With OFR2, we obtain for the copper iron sulfide CuFeS₂ (#82) (ε_[001] = +4.5%, uniaxial) a net magnetization of 0.00 μ_B/atom.
With DFT (r2SCAN), we obtain for the bismuth sulfide Bi₂S₃ (#159) (ε_biax = -0.8% in the (0001) plane) an average electron effective mass of 0.25 m_0. When Bi2S3 (Pnma) is measured, the electron mass is 0.76 m_e (polycrystal, 3.4e+19 carriers per cm³, 295 K).
Calculations on the rubidium aluminum sulfide RbAlS₂ (#84) with DFT (r2SCAN) yield a ΔHf of -1.49 eV per atom.
Calculations on the La-Ni-Ga compound LaNiGa₃ (#107) (ε_[001] = +0.75%, uniaxial) with DFT (r2SCAN) yield a density of states within about 0.2 eV of the Fermi energy of 0.468 states/eV per atom, an E_strain of 0.321 meV per atom and a uniaxial tensile stress (negative in compression) of 0.756 GPa.
Calculations on h-TiAl₂ (at 6 gigapascals) with hybrid DFT (HSE06) yield a density of states within about 0.2 eV of the Fermi energy of 0.282 states/eV per atom.
Calculations on Zr₃Hf₂TiGe₂P (#40) with DFT (PBEsol) yield a mean atomic volume of 18.2 Å3/atom.
With r2SCAN+D3(BJ), we obtain for AmNTe (P4/nmm) (remark: doubtful) a min. optical phonon freq. at Γ (imag. as negative) of 44.42 cm^-1.
Calculations on HgCd₃Se₃Te (#156) with DFT (LDA) yield a computed band-gap energy of 0.00 eV.
Calculations on the strontium zirconium oxide Sr₂Zr₃O₈ (#12) with hybrid DFT (HSE06) yield a mass per unit volume of 4.792 g/cm3, an average nearest-neighbor distance of 2.135 angstrom, an a of 11.87 angstrom, a b-axis length of 6.568 angstrom, a c of 5.487 angstrom and a lattice angle β of the conventional cell of 110.8 °.
Calculations on the copper bismuth telluride CuBiTe₃ (#36) with optB86b-vdW yield a computed band-gap energy of 0.22 eV.
Calculations on the strontium nickel hydride SrNiH₆ (#166) with MACE-MPA-0+D3(BJ) (machine-learned potential) yield a Voigt–Reuss–Hill shear modulus of 24.07 GPa, a VRH-averaged elastic modulus E of 61.56 GPa, an elastic tensor component C11 of 94.36 GPa, an elastic tensor component C12 of 31.87 GPa, an elastic tensor component C13 of 27.38 GPa and an elastic tensor component C33 of 63.53 GPa.
With DFT (LDA), we obtain for the Pt-Cu-Al compound Pt₂Cu₄Al₉ (#164) (at the lattice parameters of Ni₂Cu₄Al₉) a density of states within about 0.4 eV of the Fermi energy of 0.234 states/eV per atom.
Calculations on the ruthenium zinc silicide Ru₃ZnSi₂ (#123) (at 9 gigapascals) with DFT (r2SCAN) yield a density of states within about 0.2 eV of the Fermi energy of 0.575 states/eV per atom.
With DFT (r2SCAN), we obtain for Cu2HgGeS4 (Ama2) a density of states within about 0.4 eV of the Fermi energy of 0.333 states/eV per atom and a configurational energy (I-42m ordering taken as zero) of 102.3 meV per atom.
Calculations on the Be-Ti-Ir-Al compound BeTiIrAl (#216) with N12 yield an elastic tensor component C44 of 162.0 GPa, a polycrystalline Poisson's ratio ν (Hill average) of 0.271, a longitudinal sound speed in the polycrystalline material of 6.053 km s⁻¹, a polycrystalline shear wave velocity of 3.392 km s⁻¹ and a Debye characteristic temperature from elastic data of 477.0 K.
With DFT (r2SCAN), we obtain for the Cr-Sn compound Cr₈Sn (#139) a density of states within about 0.2 eV of the Fermi energy of 1.151 states/eV per atom.
Calculations on the Pt-Ag-Cu compound Pt₃AgCu₄ (#25) with hybrid DFT (HSE06) yield a mean atomic volume of 14.0 Å3/atom.
With DFT (PBEsol), we obtain for Ti₉Zn₃CN₂ (#164) a ΔHf of -0.84 eV per atom.
Calculations on BeZn₃Se₂Te₂ (#25) with DFT (r2SCAN) yield a mass per unit volume of 5.329 g/cm3, an average nearest-neighbor distance of 2.471 angstrom, an a of 4.076 angstrom, a b-axis length of 4.089 angstrom, a c of 11.56 angstrom and an average nearest-neighbor distance at the 4-coordinate Zn site of 2.538 angstrom.
With TASK, we obtain for beta-PbO (#57) a strong-absorption onset (α = 10 μm⁻¹) of 3.926 eV, a reflectivity at 589 nm of 16.05 %, a refractive index at 589 nm of 2.337, an imaginary part of the refractive index at 589 nm of 0.000, a refractive index at 193 nm of 1.991 and an imaginary part of the refractive index at 193 nm of 1.443. Measurements on it find a refractive index of 2.51 (massicot, at 589 nm).
Calculations on the Mo-Au compound MoAu₅ (#65) with DFT (PBEsol) (remark: not the ground state) yield a bulk modulus B0 of 175 GPa.
Calculations on the Pt-Pd-Co compound Pt₃PdCo₄ (#99) with hybrid DFT (HSE06) yield a computed band-gap energy of 0.00 eV.
With DFT (PBEsol), we obtain for AgIrCu2Al2 (Fmm2) (on the lattice of RuIrCu2Al2) a density of states within about 0.2 eV of the Fermi energy of 0.327 states/eV per atom.
With MACE-MPA-0 (machine-learned potential), we obtain for the Rh-Al compound Rh₅Al₃ (#65) a mean atomic volume of 13.9 Å3/atom.